First-principles data

- CoPdP in P4/nmm: DFT (r2SCAN) computed band gap 0.00 eV
- Ca2RbBO3Br2 in #155: DFT (LDA) computed band gap 3.92 eV
- CuRbC2 in #131: hybrid DFT (HSE06) computed band gap 3.24 eV
- ScYS2 in #8: DFT (PBEsol) computed band gap 0.00 eV
- HgCu2BrCl2I in #1: DFT (PBEsol) computed band gap 0.33 eV
- AlBAs2 in P-4m2, -3% biaxial strain in the (100) plane: hybrid DFT (HSE06) computed band gap 0.74 eV
- Cs2NaRhF6 in Fm-3m, +4.5% biaxial strain in the (001) plane: PBEsol+DMFT computed band gap 3.22 eV
- CuLaSi in #119: DFT (PBEsol) computed band gap 0.00 eV
- GaAlBP3 in P3m1, +1.5% biaxial strain in the (0001) plane: DSH computed band gap 1.75 eV
- Al2CuRh in #186: DFT (PBEsol) computed band gap 0.00 eV
- HfCr2N in P4/nmm, on the lattice of HfV2N: OFR2 computed band gap 0.00 eV
- GaAl4P5 in I-4, +0.8% biaxial strain in the (001) plane: DD-RSH-CAM computed band gap 2.29 eV
- MgBaH2O2At2 in #8: rMGGAC computed band gap 3.57 eV
- BiTaCs2O6 in #225: DFT (r2SCAN) (remark: doubtful) computed band gap 0.00 eV
- Pt3Ru in #47, using the RuIr3 cell parameters: BEEF-vdW computed band gap 0.00 eV
- CdB2PbO6 in #148: GW (G₀W₀@r2SCAN) computed band gap 2.83 eV
- ZnHg4S5 in #119: hybrid DFT (HSE06) computed band gap 0.75 eV
- Ru2BaAsP in #107: SOGGA computed band gap 0.00 eV
- SnSb2Te4 in R-3m, +2.4% biaxial strain in the (0001) plane, other dimensions held: HISS computed band gap 0.70 eV
- VWNbC3 in #38: hybrid DFT (HSE06) computed band gap 0.00 eV
- In3AgLa2 in #156, external pressure of 3 GPa: DFT (r2SCAN) computed band gap 0.00 eV
- PbSi3O8 in #10: DFT (PBEsol) computed band gap 1.26 eV
- Bi4S3SeTe2 in #160: r2SCAN+rVV10 computed band gap 0.35 eV
- NiNb2 in #140, biaxially strained by +1.6% in the (100) plane: vdW-DF3-opt2 computed band gap 0.00 eV
- CuBe5 in #216: OFR2 computed band gap 0.00 eV
- Hg4Se3Te in #166: hybrid DFT (HSE06) computed band gap 0.00 eV
- Al2In2P3Sb in #160, biaxially strained by -1% in the (11-20) plane: r2SCAN+SOC computed band gap 0.74 eV
- R-Nb2O5, -1% uniaxial deformation along [010]: DD-r2SCANH computed band gap 4.51 eV [lab value: unstrained Nb2O5 (amorphous): band gap = 3.4 eV]
- ZrS2 in #186, +1.2% uniaxial deformation along [0001]: HSE06+D3 computed band gap 1.96 eV [lab value: unstrained ZrS2 (1T octahedral layered, P-3m1): band gap = 1.68 eV]
- In2RhY in #63, biaxially strained by +1.6% in the (100) plane: hybrid DFT (HSE06) computed band gap 0.00 eV
- Ca3MgPBiI2 in #6: hybrid DFT (HSE06) computed band gap 1.05 eV
- Sn2Pb2Se2STe in #8, biaxially strained by +2% in the (001) plane: optB86b-vdW computed band gap 0.29 eV